Computed values

HSE12s run on Cu2CdSnS2Te2 in Fmm2, at 1 GPa finished: computed bandgap energy = 0.66 eV
r²SCAN+D3(BJ) run on Na₂LiO₃ in Cm finished: computed bandgap energy = 2.24 eV
HISS run on Zn₃Al in P1̄ finished: computed bandgap energy = 0.00 eV
HSE06 run on spinel silicon nitride, +1% biaxial strain in the (111) plane finished: computed bandgap energy = 4.55 eV [measured: unstrained Si3N4 (Fd-3m): band gap = 5.05 eV]
GW (G0W0 from PBE) run on half-Heusler TiPtGe, -3% biaxial strain in the (110) plane finished: computed bandgap energy = 1.09 eV
HSE06 run on Be₃As₂ (beryllium arsenide) in P6₃/mmc finished: computed bandgap energy = 1.60 eV
MS0 run on ordered HgS₀.₂₅Se₀.₇₅ in P4̄3m finished: computed bandgap energy = 0.00 eV
HSE06 run on Ta₃Mn₃Ir₃Al₂Tl in Imm2 finished: computed bandgap energy = 1.02 eV
PBEsol run on LaNb₂Ir₂ in Fmmm finished: computed bandgap energy = 0.00 eV
HSE06 run on Hf4AsSnN2 in P-6m2, on the lattice of Hf4AuSnN2 finished: computed bandgap energy = 0.00 eV
GW (G0W0 from r²SCAN) run on YScO₃ (yttrium scandate) in P2₁/m finished: computed bandgap energy = 5.80 eV [measured: YScO3 (phase not stated): band gap = 5.8 eV (film, co-sputtered on Ge)]
sX-LDA run on Na₂HPS₄ in P1 finished: computed bandgap energy = 3.04 eV
r²SCANh run on KYIn₂I₆ in R3 finished: computed bandgap energy = 3.41 eV
HSE06 run on NiCu₃ in Pm3̄m, on the lattice of NiPt3 finished: computed bandgap energy = 0.00 eV [measured: unstrained Cu0.75Ni0.25 (alloy, Fm-3m): band gap = 0 eV (metallic, no gap)]
LDA run on Li₃Ga in Fm3̄m, -3.6% biaxial strain in the (110) plane finished: computed bandgap energy = 0.00 eV
HSE06 run on Ba₂AlTaO₆ (barium aluminum tantalate) in Fm3̄m, +1.5% uniaxial strain along [001], other dimensions held finished: computed bandgap energy = 4.71 eV